Q: What does MACE-MPA-0 (machine-learned potential) give for MgLaPtIn₃ in Pmma, No. 51?
A: The shear modulus (Hill average) is 27.66 GPa, the Young's modulus (Hill average) is 72.91 GPa, the Poisson's ratio (Hill average) is 0.318, the longitudinal speed of sound in a polycrystal is 3.556 km/s, the transverse speed of sound in a polycrystal is 1.838 km/s and the elastic Debye temperature is 213.1 K.

Experimentally, unstrained Cs2AgBiBr6 (double perovskite, Fm-3m) has a band gap of 1.95 eV (single crystal, indirect).
Q: What does HSE06@PBE give for caesium silver bismuth bromide in Fm3̄m, No. 225 (+2.4% biaxial strain in the (001) plane, other dimensions held)?
A: The theoretical band gap is 2.0 eV.

Q: What does rVV10 give for C₂₆H₁₇F₂NO₄ in P1̄, No. 2 (at 6 GPa)?
A: The longest distance from O to its first shell of neighbours is 1.458 Å and the change in volume is -18.56 %.

Q: What does r²SCAN give for Cu4N in Pm-3m (on the lattice of Co4N)?
A: The theoretical band gap is 0.0 eV.

Experiment gives BP (F-43m) a smallest direct gap of 4.25 eV (film, photo- and electroreflectance).
Q: What does PBE0-1/3 give for wurtzite boron monophosphide?
A: The theoretical smallest direct gap is 4.908 eV.

Task: estimate the HSE06 result for TiMn4In in F-43m (remark: doubtful: it includes the strain energy of another functional's geometry).
Answer: formation energy 0.1 eV/atom

Task: estimate the r2SCAN+D3(BJ) result for C₁₄H₄S₁₂ in P1̄, No. 2 (+2% uniaxial strain along [010]).
Answer: hole mass (harmonic mean over directions) 1.702 m_e, energy relative to the unstrained cell 0.374 meV/atom and uniaxial stress, positive in tension 0.344 GPa

Task: estimate the r²SCAN result for CoNiV₂Sb₄ in P3̄m1, No. 164.
Answer: volume 18 Å³/atom